Computed values

[DFT-PBE] CrIr in P4/mmm, no. 123: average volume per atom = 13.9 Å^3/atom
[DFT-PBEsol] ZrO₂ in C2/m, no. 12: average volume per atom = 14.7 Å^3/atom; vs experiment: ZrO2 (P21/c): volume 11.70 Å³/atom (diffraction)
[DFT-PBE] Ca₂NH in Fd-3m, no. 227: average volume per atom = 16.1 Å^3/atom; vs experiment: volume 16.28 Å³/atom (293 K, diffraction)
[DFT-r2SCAN] Pt₂AuCd₃ in P4/mmm, no. 123: average volume per atom = 17.6 Å^3/atom
[DFT-r2SCAN] CoVO₃ in C2/m, no. 12: average volume per atom = 10.1 Å^3/atom
[rev-vdW-DF2] CsSrI₃ in P4/mmm, no. 123: average volume per atom = 46.8 Å^3/atom
[r2SCAN+rVV10] CoSn(BO₃)₂ in R-3, no. 148: average volume per atom = 9.5 Å^3/atom
[DFT-r2SCAN] YRhSi in P-62m, no. 189: average volume per atom = 17.9 Å^3/atom
[DFT-r2SCAN] ScMnGa in P-62m, no. 189: average volume per atom = 17.9 Å^3/atom
[DFT-r2SCAN] Yb₃Mg₃Ga₂Ge in P-62m, no. 189: average volume per atom = 22.8 Å^3/atom
[DFT-r2SCAN] KVH₃ in P6₃/mmc, no. 194: average volume per atom = 14.6 Å^3/atom
[DFT-r2SCAN] CaNiF₆ in P-31c, no. 163: average volume per atom = 13.1 Å^3/atom